DFT results

| compound | space group | system | lab value | theory | remark | result |
|---|---|---|---|---|---|---|
| EuMg2Sb2 | P-3m1 | - | saturation moment per atom = 1.4 μB (trigonal CaAl2Si2-type, single crystal, in a saturating field, 1.8 K, isothermal magnetization up to 5.5 T) | r2SCAN+D4 | in its own antiferromagnetic order | magnetic moment per atom 0.00 Bohr magnetons per atom |
| demicheleite-(Cl) (bismuth sulfochloride) | - | - | volume = 25.33 Å³/atom (diffraction) | optB88-vdW | - | volume per atom 26.2 Å³/atom |
| α-germanium monosulfide | - | using the r2SCAN-rVV10 relaxed structure | smallest direct gap = 1.6 eV (single crystal, room-temperature absorption) | QSGW | - | theoretical minimum direct band gap 2.08 eV |
| ZrGeTe$_{4}$ | Cmc2$_{1}$ | - | a = 3.986, b = 15.95, c = 11.021 Å (orthorhombic layered, single crystal XRD, on the paper's own axes) | r2SCANh | - | cell length a 4.025 angstrom; lattice parameter b 16.805 angstrom; lattice constant c 11.130 angstrom |
| Ti2GeC MAX phase | P63/mmc | - | Debye temperature = 728 K (211 MAX phase, from elastic constants) | PBEsol | - | longitudinal wave velocity v$_{l}$ 7.49 km/s; speed of sound (shear) 4.48 km/s; Debye temperature 627 K |
| Cs2HgSn3S8 | P212121 | - | volume = 30.25 Å³/atom (293 K, diffraction) | optB86b-vdW | - | volume per atom 30.0 Å³/atom |
| orthorhombic palladium disulfide | - | - | formation enthalpy = -0.27 eV/atom (298 K) | HSEsol | - | ΔE$_{f}$ -0.43 eV atom⁻¹ |
| pyrochlore lanthanum hafnate | Fd$\bar{3}$m | - | - | PBEsol | the highest of several | longitudinal-optical (LO) phonon frequency at the Brillouin zone center 637 1/cm |
| HoAu3 | Pmmn | - | a = 4.966, b = 6.06, c = 5.086 Å (diffraction, on the paper's own axes) | HSE06 | - | cell length a 4.998 angstrom; lattice parameter b 6.172 angstrom; lattice constant c 5.083 angstrom |
| Cs$_{2}$MgGe$_{3}$Se$_{8}$ | P2$_{1}$2$_{1}$2$_{1}$ | using the r2SCAN-rVV10 relaxed structure | band gap = 2.04 eV (orthorhombic) | G0W0@HSE06 | - | theoretical minimum direct band gap 3.29 eV |
| K2Hg3Sn2S8 | Aea2 | on the r2SCAN+rVV10 structure | band gap = 2.39 eV (α, orthorhombic) | r2SCAN0 | - | theoretical bandgap 3.02 eV |
| ytterbium arsenide | Fm$\bar{3}$m | - | a = 5.698 Å (NaCl type) | rev-vdW-DF2 | - | cell length a 5.759 angstrom |